1. Sr2PdAl3 (P-6m2): PBEsol D_calc 3.913 g/cm3, mean distance to the closest neighbouring atom 2.823 Å, lattice parameter along the a axis 4.417 Å, c-axis length 9.108 Å, average distance from Al to its 3 nearest neighbors 2.550 Å
2. InAlTe3 (C2/m): LDA (VWN) calculated smallest valence-to-conduction band gap at the same k-point 0.511 eV
3. Sb2S2Se (R-3m): r2SCANh calculated smallest valence-to-conduction band gap at the same k-point 1.163 eV; vs measured: Sb2S2Se (alloy, Pnma): band gap 1.42 eV (film, optical transmission)
4. L12 Cu3Al (Pm-3m): LDA ΔHf -0.20 eV/atom; vs measured: Cu3Al (phase not stated): formation enthalpy -16.8 kcal/mol (298 K)
5. ordered Al2STe1.5Se0.5 (P1): HSE06 (remark: doubtful: it includes the strain energy of another functional's geometry) mixing enthalpy with respect to Imm2 Al2SSe2 and Imm2 Al2STe2 8.903 meV atom⁻¹
6. Rb2PdO2 (Immm): LDA (remark: without LO-TO splitting) highest phonon wavenumber at q = 0 (without LO–TO splitting) 526 cm⁻¹
7. PNbO4 (Cmcm): r2SCAN cell volume per atom 16.3 Å3/atom
8. Zr2TiSe4Te2 (C2/m): rev-vdW-DF2 cell volume per atom 26.3 Å3/atom